DFT results

## Si2Te3 (space group P-31m)
rev-vdW-DF2 results
bulk elastic modulus: 32 GPa

## BaPbAl4S8 (space group P422), +3% biaxial strain in the (100) plane, other dimensions held
r²SCAN results
calculated band gap: 3.32 eV

## C10F8 (space group P21/c, monoclinic), at a pressure of 0.5 GPa
r²SCAN+D4 results
mean atomic volume: 11.5 Å^3/atom
expt.: C10F8 (P21/c) at ambient pressure: volume = 11.76 Å³/atom (100 K, diffraction)

## Hf2ZrS5Se (space group P3m1, trigonal)
HSE06+D3(BJ) results
energy at which optical absorption first reaches 10 per micrometre: 2.527 eV
R(589 nm): 29.14 %
refractive index n (λ = 589 nm): 3.346
k at 589 nm: 0.007
refractive index n (λ = 193 nm): 2.599
k at 193 nm: 1.729

## MnSi2 (space group P4/mmm)
PBEsol results
Debye temperature ΘD from the average sound velocity: 653.3 K

## Mn2Pd4SiGe (space group Amm2), spins ferromagnetic
PBEsol results
net magnetic moment μ: 1.02 Bohr magnetons per atom

## BaLa2SnO6 (space group R-3, rhombohedral)
DSH results
calculated band gap: 6.25 eV

## Ir5Ni3 (space group I-4m2, tetragonal)
LDA results
electronic DOS in a window of about ±0.2 eV centered on the Fermi energy: 1.625 states/eV per atom

## InGaS3 (space group P61), -2% biaxial strain in the (0001) plane
PBEsol results
remark: doubtful: two programs disagree under PBEsol
hole effective mass (harmonic mean over directions): 5.345 m_0

## carbon dioxide (space group Pbcn, orthorhombic)
GW (G0W0@PBE) results
calculated lowest direct bandgap: 10.32 eV

## WMo2S2Te4 (space group P3m1, trigonal), [11-20] axis strained uniaxially by +2%
PET-OMAD-S+D3(BJ) (machine-learned potential) results
E(ε) − E(0): 4.052 meV per atom
uniaxial stress (tension positive): 3.025 GPa

## BaCuZn2 (space group R3m)
r²SCAN results
electronic DOS in a window of about ±0.2 eV centered on the Fermi energy: 0.548 states/eV per atom
average band velocity magnitude at EF: 5.661 10⁵ m/s
energy difference ΔE with respect to the Cmcm phase: 6.71 meV per atom